DFT results

Task: estimate the r2SCAN meta-GGA result for tetragonal NbCo2IrH (space group P4_2/mmc).
Answer: cell volume per atom 10.8 Å3/atom

Task: estimate the r2SCAN meta-GGA result for tetragonal Ti3TaC4 (space group I4/mmm).
Answer: cell volume per atom 10.4 Å3/atom

Task: estimate the GGA-PBE result for rhombohedral ZnHfF6 (space group R-3).
Answer: cell volume per atom 16.7 Å3/atom

Task: estimate the GGA-PBE result for orthorhombic Cs2SnAs2 (space group Ibam).
Answer: cell volume per atom 41.7 Å3/atom
Experiment gives Cs2SnAs2 (Ibam) a volume of 39.40 Å³/atom (diffraction).

Task: estimate the r2SCAN+rVV10 result for triclinic C20Sb3O2F5 (space group P1).
Answer: cell volume per atom 11.9 Å3/atom

Q: What does r2SCAN meta-GGA give for cubic TiMo (space group Fd-3m)?
A: The cell volume per atom is 16.0 Å3/atom.

Q: What does r2SCAN meta-GGA give for monoclinic Be5(BF4)2F8 (space group C2)?
A: The cell volume per atom is 12.1 Å3/atom.

Task: estimate the r2SCAN+rVV10 result for LiCaF3 (space group Cmcm).
Answer: cell volume per atom 10.7 Å3/atom

Q: What does r2SCAN+rVV10 give for cubic Li3Bi (space group Fm-3m)?
A: The cell volume per atom is 18.6 Å3/atom.

Q: What does GGA-PBE give for tetragonal Ba2CoN2 (space group I4/mmm)?
A: The cell volume per atom is 21.5 Å3/atom.

Task: estimate the r2SCAN+U result for monoclinic Co4Fe5Ga3O16 (space group Pm).
Answer: cell volume per atom 10.6 Å3/atom

Q: What does GGA-PBE give for trigonal HfTa2V6 (space group P-3m1)?
A: The cell volume per atom is 15.5 Å3/atom.